Simulation summary

According to PBEsol, cubic SrCaSn2O6 (Fm-3m) has a mean electron mass of 0.21 electron masses.
According to LDA, YScInN3 (P3m1) (-3% uniaxial strain along [0001], other dimensions held) has a mean electron mass of 0.48 electron masses.
At the PBE level, cubic perovskite barium metatitanate shows a mean electron mass of 0.61 electron masses. When BaTiO3 (P4mm) is measured, the electron mass is 6.5 m_e.
At the TPSS level, KNiPS4 (P42/mnm) (+3% biaxial strain in the (001) plane, other dimensions held) shows a mean electron mass of 1.37 electron masses.
At the PBE level, cubic potassium zinc trifluoride ([001] axis strained uniaxially by -1%) shows a mean electron mass of 0.45 electron masses.
At the r2SCAN level, monoclinic ScGa4Al3N8 (Pm) shows a mean electron mass of 0.26 electron masses.
At the PBEsol level, rhombohedral ScBi2InO6 (R-3) shows a mean electron mass of 0.54 electron masses.
According to revPBE, cubic strontium titanium trioxide has a mean electron mass of 0.58 electron masses. When SrTiO3 (Pm-3m) is measured, the electron mass is 1.5 mₑ (a cyclotron mass, at a low temperature, by quantum oscillations, on electron-doped single crystals).
According to revPBE, trigonal Be2Zn2SeSTe2 (P3m1) has a mean electron mass of 0.28 electron masses.
According to r2SCAN+rVV10, trigonal ordered Ge0.125Si0.875C (P3m1) ([0001] axis strained uniaxially by +2%) (remark: doubtful: the result may have an error that comes from the set-up or the analysis) has a mean electron mass of 0.35 electron masses.
According to LAK, orthorhombic Mg3HgSTe3 (Pmm2) ([100] axis strained uniaxially by -0.5%) has a mean electron mass of 0.22 electron masses.
According to PBEsol+D3, InGa2Al3P6 (Cm) (-0.8% uniaxial strain along [001]) (remark: doubtful) has a mean electron mass of 0.35 electron masses.
According to LDA, monoclinic Cd6Se5Te (Cm) (ε_biax = -0.8% in the (100) plane) (remark: doubtful: the gap is so narrow that the bands may be inverted) has a mean electron mass of 0.04 electron masses.
According to PBEsol, MgGa2S2Se2 (C2) (+1.5% biaxial strain in the (001) plane) has a mean electron mass of 0.21 electron masses.
At the LDA level, triclinic Ag2ZnHgAs2S6 (P1) (at the lattice parameters of Ag2CdHgAs2S6) shows a mean electron mass of 0.50 electron masses.
At the PBE level, tetragonal Cu2InGaS4 (I-4) (ε_biax = -0.5% in the (001) plane) shows a mean electron mass of 0.07 electron masses.
According to SCAN, tetragonal Sn5MgO6 (P4mm) (ε_biax = +0.75% in the (001) plane) has a mean electron mass of 0.37 electron masses.
At the PBE level, monoclinic CuGaSiO4 (Cc) (ε_biax = +1% in the (001) plane) shows a mean electron mass of 1.44 electron masses.
At the PBE level, cubic SrSnO3 (Pm-3m) (-2% uniaxial strain along [111]) shows a mean electron mass of 0.18 electron masses.
At the PBE level, trigonal ordered Sn0.25Si0.75O2 (P3) shows a mean electron mass of 0.77 electron masses.
According to r2SCAN, tetragonal NaBa4Sb3O (I4/mcm) has a mean electron mass of 0.50 electron masses.
At the PBEsol level, monoclinic ordered Ga0.75In0.25N (Cm) shows a mean electron mass of 0.12 electron masses.
According to PBE+D3(BJ), InGaSeTe (P-6m2) (remark: doubtful: the gap is so narrow that the bands may be inverted) has a mean electron mass of 0.05 electron masses.
At the r2SCAN level, Na4SnS4 (P-421c) (+2% uniaxial strain along [110]) shows a mean electron mass of 0.36 electron masses.
At the LDA+U level, CaPbZrTiO6 (Amm2) (remark: doubtful) shows a mean electron mass of 0.93 electron masses.
According to LDA, ScGaO3 (R32) has a mean electron mass of 0.42 electron masses.
At the PBE level, HfZrSi2O8 (I-4m2) (+0.5% biaxial strain in the (110) plane) (remark: doubtful) shows a mean electron mass of 1.97 electron masses.
According to PBE+D3(BJ), trigonal ordered Ga0.5Al0.5As (P3m1) (under 1 GPa pressure) has a mean electron mass of 0.08 electron masses.
At the LDA level, trigonal ordered MoS1.75Se0.25 (P3m1) (ε_biax = -0.5% in the (0001) plane) shows a mean electron mass of 0.59 electron masses.
At the PBE level, 4H-carborundum (ε_biax = +1.5% in the (0001) plane) shows a mean electron mass of 0.34 electron masses. In experiments on unstrained SiC (4H, P63mc), the electron mass is 0.36 m_e (300 K).
At the GLLB-SC level, GeSiO4 (C2) shows a mean electron mass of 0.65 electron masses.
At the GLLB-SC level, SnZrS4 (P3m1) shows a mean electron mass of 0.64 electron masses.